DFT results

r2SCAN+D3(BJ) predicts that C6H4F8N2O6 in P-1, #2 (under uniaxial strain of -1% in the [100] direction) (remark: doubtful) has a mh* (harmonic average over directions) of 5.775 m₀. r²SCAN predicts that the Ti-Cu compound TiCu5 in F-43m, #216 has a density of states within about 0.2 eV of the Fermi energy of 0.668 states/eV per atom. HSE gives the francium nickel hydride Fr2NiH4 in I4/mmm, #139 (in the Fr2PtH4 lattice) a mean nearest-neighbor separation of 2.029 angstrom and an avg. NN distance at the Ni site (4 neighbors) of 1.542 angstrom. DFT-LDA gives the vanadium aluminum oxide VAlO3 in P63/mmc, #194 (AFM ↑↓↑↓) a max. atomic spin moment ms of 1.812 μB and an energy with respect to the calculation started from parallel spins of -0.616 meV per V atom. r2SCAN+D3(BJ) gives C6H4BBrO2 in C2/c (-2.25% biaxial strain in the (001) plane) a V/N of 11.3 Å³/atom. Experimentally, unstrained C6H4BBrO2 (C2/c) has a volume of 12.09 Å³/atom (120 K, diffraction). PBEsol+SOC gives YFe2 in Fd-3m a density of states within about 0.2 eV of the Fermi energy of 0.944 states/eV per atom, a max. atomic spin moment ms of 1.694 μB and a maximum absolute site-resolved orbital moment m_orb of 0.041 μB. In experiments on it, the ordered moment is 1.77 μB (cubic, for Fe, from net magnetization and neutron Y moment). GGA-PBEsol predicts that the Co-Ni compound Co3Ni in R-3m, #166 ((0001) plane strained biaxially by -3%) has a V/N of 9.9 Å³/atom. SCAN+rVV10 predicts that Li2CdGeSe2Te2 in Ama2 (remark: doubtful: it includes the strain energy of another functional's geometry) has a total-energy difference E − E(ordered Fmm2) of 106.9 meV atom⁻¹. HISS gives the calcium copper oxide CaCu2O3 in Pmmn, #59 a V/N of 12.2 Å³/atom. GGA-PBEsol predicts that Li2RaPbSe4 in I-42m (remark: doubtful) has a total (electronic + ionic) dielectric constant of 12.2. PBEsol+D3(BJ) gives GeS2 in P42/nmc, #137 (P = 4 GPa) a computed direct gap Eg,dir of 1.147 eV. PET-OMAD-S (machine-learned potential) predicts that Ge4SeTe3 in Cm has a bulk modulus B of 41 GPa.